According to DFT-r2SCAN, NbNi$_2$ (110) [Fd-3m] has a γ$_{surf}$ of 2.59 J m-2.
At the DFT-r2SCAN level, Cu$_2$InAlTe$_4$ [I-4] shows a r2SCAN electronic dielectric constant of 9.51.
At the DFT-r2SCAN level, Sc$_{24}$Ti$_8$N$_{33}$ [Fmm2] (NM calculation) shows a density ρ of 4.53 g/cm3, a cohesion energy of 6.51 eV atom⁻¹ and a density of states at the Fermi energy of 0.146 per eV per atom.
At the the study of doping limits (r2SCAN+rVV10, against HSE06's band edges) level, BaIn$_2$Te$_4$ [Cccm] shows an upper limit of the Fermi level under n-type doping, measured down from the CBM of -0.40 eV, a p-type Fermi-level pinning energy above the valence-band maximum of 0.32 eV and a min(n-type doping limit below CBM, p-type doping limit above VBM) of -0.40 eV.
At the DFT-r2SCAN level, μ-Nb6Co7 [R-3m] shows a modulus of rigidity of 80 GPa and an elastic modulus (E) of 213 GPa.
According to DFT-r2SCAN, C16 Zr2Ni [I4/mcm] has a modulus of rigidity of 18 GPa and an elastic modulus (E) of 52 GPa. Experiment gives Zr2Ni (I4/mcm) a Young's modulus of 76.82 GPa (polycrystal, film, nanoindentation).
According to r2SCAN+rVV10, CdTe [P6$_4$22] has a density ρ of 6.47 g/cm3, an energy relative to competing phases of 72 meV atom⁻¹ and a cohesion energy of 2.36 eV atom⁻¹. As measured, CdTe (F-43m) has a density of 5.9 g/cm³ (298 K) and a cohesive energy of 96 kcal/mol (four-coordinate structure).
According to r2SCAN+rVV10, 2H delafossite AgInO$_2$ has a bulk modulus B of 132 GPa.